First-principles data

Ca3SSe2 (#187), P-6m2 order with 19% unlike pairs by GGA-PBE => mass density 3.345 g/cm^3, average nearest-neighbor distance 2.932 angstrom, length of lattice vector a 4.102 angstrom, lattice parameter c 21.13 angstrom
ZnCd2F2Br4 (Pmmm) by r²SCAN => mass density 4.152 g/cm^3, average nearest-neighbor distance 2.342 angstrom, length of lattice vector a 7.860 angstrom, lattice constant b 7.907 angstrom, lattice parameter c 8.339 angstrom
ThPt2Si2 (#139) by GGA-PBEsol => mass density 12.80 g/cm^3, average nearest-neighbor distance 2.576 angstrom, length of lattice vector a 4.216 angstrom, lattice parameter c 9.906 angstrom, average Pt-site bond length (4 nearest neighbors) 2.473 angstrom
MnTe2 (#205), +3% biaxial strain in the (110) plane by GGA-PBE => mass density 6.738 g/cm^3, average nearest-neighbor distance 2.744 angstrom, minimum first-shell coordination distance d_min of Te 2.715 angstrom, maximum first-shell Te–neighbour separation r_max 2.810 angstrom, ε_⊥ (normal to the (110) plane) -2.053 % [observed: unstrained MnTe2 (Pa-3): density = 6.15 g/cm³ (from lattice constant)]
Mg3SeTe2 (#164) by GGA-PBEsol => mass density 4.720 g/cm^3, average nearest-neighbor distance 2.859 angstrom, length of lattice vector a 4.072 angstrom, lattice parameter c 9.974 angstrom, average Mg-site bond length (6 nearest neighbors) 2.880 angstrom
Hf3Zr4N7 (#71) by GGA-PBE => mass density 9.919 g/cm^3, average nearest-neighbor distance 2.260 angstrom, length of lattice vector a 3.225 angstrom, lattice constant b 4.567 angstrom, lattice parameter c 22.70 angstrom, average Zr-site bond length (6 nearest neighbors) 2.305 angstrom
ScP2S4Cl (#123) by r²SCAN => mass density 2.512 g/cm^3, average nearest-neighbor distance 2.363 angstrom, length of lattice vector a 4.501 angstrom, lattice parameter c 8.831 angstrom, average Cl-site bond length (2 nearest neighbors) 2.344 angstrom
rhombohedral Sb2Se3 (R-3m) by PBE+D3(BJ) => mass density 6.095 g/cm^3, average nearest-neighbor distance 2.833 angstrom, length of lattice vector a 4.019 angstrom, lattice parameter c 28.07 angstrom, average Sb-site bond length (6 nearest neighbors) 2.886 angstrom [observed: Sb2Se3 (R-3m): a = 4.02 Å (film, 15 nm, RHEED); Sb2Se3 (orthorhombic, Pnma): density = 5.81 g/cm³ (298 K)]